r2SCAN+D3(BJ) run on TaMoSSe3 in P3m1 finished: density of states within about 0.2 eV of the Fermi energy = 0.408 states/eV per atom
hybrid DFT (HSE06) run on Hf3TaC2N2 in Cmmm, lattice fixed to that of Hf3ZrC2N2 finished: density of states within about 0.2 eV of the Fermi energy = 0.236 states/eV per atom
MS2 run on Mo2Si in P-3m1 finished: density of states within about 0.2 eV of the Fermi energy = 0.636 states/eV per atom, Fermi-surface average of v_F = 5.590 10⁵ m/s
DFT (PBEsol) run on Cu2In in Fd-3m finished: density of states within about 0.2 eV of the Fermi energy = 0.234 states/eV per atom, direction-averaged Drude plasma frequency = 6.406 eV, orientation-averaged ρλ product = 12.24 10⁻¹⁶ Ω m²
DFT (r2SCAN) run on BaAuCuZn in R3m finished: density of states within about 0.2 eV of the Fermi energy = 0.503 states/eV per atom, Fermi-surface average of v_F = 5.966 10⁵ m/s, direction-averaged Drude plasma frequency = 5.142 eV, unscreened plasma energy in the basal plane = 5.885 eV, free-carrier plasma energy in the c direction = 3.169 eV, orientation-averaged ρλ product = 14.08 10⁻¹⁶ Ω m²
OFR2 run on In5Ni in P4/mmm finished: density of states within about 0.2 eV of the Fermi energy = 0.543 states/eV per atom
r2SCAN+SOC run on Sc4S in R-3m finished: density of states within about 0.2 eV of the Fermi energy = 1.237 states/eV per atom
r2SCAN+SOC run on HfTa2Nb2 in C2/m finished: density of states within about 0.2 eV of the Fermi energy = 1.331 states/eV per atom
DFT (r2SCAN) run on Fe3N in P6_322 finished: density of states within about 0.2 eV of the Fermi energy = 0.597 states/eV per atom, spin polarization around the Fermi energy = -26.41 %, highest spin moment of any atom = 2.451 Bohr magnetons [expt.: ordered moment = 2.2 μB (powder, for Fe, 4.2 K, time-of-flight neutron diffraction)]
HSE12s run on HfZrCGe in P-6m2 finished: density of states within about 0.2 eV of the Fermi energy = 0.277 states/eV per atom
AM05 run on Ru2PtNi in Cmmm, +1.6% biaxial strain in the (100) plane finished: density of states within about 0.2 eV of the Fermi energy = 1.515 states/eV per atom, Fermi-surface average of v_F = 3.457 10⁵ m/s, E_strained − E_unstrained = 9.673 meV/atom, average in-plane normal stress (+ tensile, − compressive) = 7.409 GPa
GFN1-xTB (tight binding) run on Si3C2 in Cm, (001) biaxial strain, ε = +1.6% finished: density of states within about 0.2 eV of the Fermi energy = 0.226 states/eV per atom, E_strained − E_unstrained = 0.928 meV/atom, average in-plane normal stress (+ tensile, − compressive) = 0.965 GPa
AM05 run on LaPd4Zn2 in I4/mmm finished: density of states within about 0.2 eV of the Fermi energy = 0.395 states/eV per atom
hybrid DFT (HSE06) run on Mg2CoSn in P63/mmc, -2% uniaxial strain along [11-20] finished: density of states within about 0.2 eV of the Fermi energy = 0.369 states/eV per atom, E_strained − E_unstrained = 1.522 meV/atom, uniaxial stress (+ tensile, − compressive) = -1.616 GPa
DFT-LDA run on ZrHfS3Te in P3m1 finished: density of states within about 0.2 eV of the Fermi energy = 0.270 states/eV per atom
PBEsol+SOC run on PtPdSi in F-43m finished: density of states within about 0.2 eV of the Fermi energy = 0.473 states/eV per atom
DFT-LDA run on PdSe2F in C222_1 finished: density of states within about 0.2 eV of the Fermi energy = 0.530 states/eV per atom
SOGGA run on Ag2HgGeS2Te2 in Fmm2 finished: density of states within about 0.2 eV of the Fermi energy = 0.091 states/eV per atom
DFT (r2SCAN) run on MoPt2Au2 in P-3m1, +1% uniaxial strain along [1-100] finished: density of states within about 0.2 eV of the Fermi energy = 0.804 states/eV per atom, E_strained − E_unstrained = 0.650 meV/atom, uniaxial stress (+ tensile, − compressive) = 1.054 GPa
SCAN run on Ti2CuPdGa2 in P-6m2 finished: density of states within about 0.2 eV of the Fermi energy = 0.727 states/eV per atom
r2SCAN+D3(BJ) run on VSe2 in P63/mmc, on the lattice of VS2 finished: density of states within about 0.2 eV of the Fermi energy = 0.182 states/eV per atom, spin polarization around the Fermi energy = -20.12 %, highest spin moment of any atom = 0.932 Bohr magnetons
vdW-DF3-opt2 run on Nb2W5 in R-3m, (0001) biaxial strain, ε = +1% finished: density of states within about 0.2 eV of the Fermi energy = 0.398 states/eV per atom, E_strained − E_unstrained = 3.612 meV/atom, average in-plane normal stress (+ tensile, − compressive) = 4.186 GPa
DFT (r2SCAN) run on Pt2CuGa2 in P-3m1 finished: density of states within about 0.2 eV of the Fermi energy = 0.357 states/eV per atom
WC run on Ag3BiSe4 in P-43m finished: density of states within about 0.2 eV of the Fermi energy = 0.608 states/eV per atom